Computed values

InBN₂ (space group #122) / HSE06@PBE / calculated minimum vertical band gap: 2.872 eV
SrHfSb₂Te₂ (space group #99) / PET-OMat-S (machine-learned potential) / K0: 45 GPa
SiGe (space group #156) / LDA (remark: without LO-TO splitting) / top zone-centre optical mode: 491 cm-1; vs experiment: Si0.5Ge0.5 (diamond-type random alloy, Fd-3m): highest zone-centre phonon = 490 cm⁻¹ (film, 300 K, Raman scattering)
CrTaN2 (space group P4/mmm) / MACE-MPA-0 (machine-learned potential) (remark: without LO-TO splitting) / top zone-centre optical mode: 430 cm-1
Sc₂Ge₂Se₂S₃ (space group #156), under biaxial strain of -0.5% in the (0001) plane / r2SCAN+rVV10 / volume per atom: 21.5 Å³/atom
MoWTe4 (space group C2/m), -1.5% uniaxial strain along [010], other dimensions held / rVV10 (remark: doubtful) / electron effective mass: 0.49 m0
SiC₃ (space group #44), +3% strain along [100], no Poisson relaxation / GLLB-SC / harmonic mean of the directional hole effective masses: 0.379 m0
SrCaZrTiO₆ (space group #82), under uniaxial strain of -2% in the [100] direction / LDA / E(ε) − E(0): 3.376 meV atom⁻¹ / tension-positive uniaxial stress: -4.521 GPa
Ca₃Pb (space group #221), under biaxial strain of +2% in the (110) plane / LDA (remark: doubtful: the average over energy may be far from the value at the Fermi level itself, and can even change the other way) / density of electronic states g(E) within roughly 0.2 eV on either side of the Fermi level: 0.553 states/eV per atom / mean Fermi speed: 2.088 10⁵ m/s
WMo₇N₈ (space group #156) / PET-OMAD-S (machine-learned potential) (remark: without LO-TO splitting) / top zone-centre optical mode: 646 cm-1
HfZrSi₂ (space group #26), under biaxial strain of +0.8% in the (010) plane / PBE / density of electronic states g(E) within roughly 0.2 eV on either side of the Fermi level: 0.251 states/eV per atom / E(ε) − E(0): 2.049 meV atom⁻¹ / mean in-plane normal stress in the tension-positive convention: 2.369 GPa
Pb₂Se₂VO₈Cl (space group #4), at p = 4 GPa / r2SCAN / electron effective mass: 1.86 m0